First-principles data

TlGaSSe in P3m1, trigonal, I(Se) (next to 3 Ga), substituted fraction x = 1/8 / PBE+D3(BJ) (remark: doubtful) / substitutional energy: 0.7 eV
ordered Hf0.5Ti0.5O2(1 0 0) surface in C2/m, monoclinic, film 5.1 angstroms in thickness / PBE / specific surface energy: 1.0 J m⁻²
SnSeS(1 1 0) surface in Imma, orthorhombic, film 8.1 angstroms in thickness / PBE+D3(BJ) / ionisation energy: 5.8 eV
Sb2S3 (antimony trisulfide) in C2/m, monoclinic, 2D form, 1 layer thick / HSE06@PBE / calculated VBM–CBM gap: 2.0 eV [lab value: bulk Sb2S3 (orthorhombic stibnite, Pnma): band gap 1.7 eV (single crystal, optical absorption)]
Cd3SSeTe(11-20) surface in P3m1, trigonal, film 8.8 angstroms in thickness / PBEsol+D3(BJ) / calculated minimum direct band gap: 1.289 eV
ordered GaTe0.5Se0.5 in R-3m, rhombohedral / PBEsol / V/N: 22 A^3/atom
Mg3Se2S(0 1 0) surface in Cmc21, orthorhombic, film 7.2 angstroms in thickness / PBEsol / average nearest-neighbor distance: 2.432 Å / slab thickness d between the centres of the outermost atoms: 5.330 Å / closest atom–atom distance: 2.330 Å
Li3Cl2I in I4/mmm, (110) surface, 5.5 Å film / r²SCAN / ionisation energy: 7.0 eV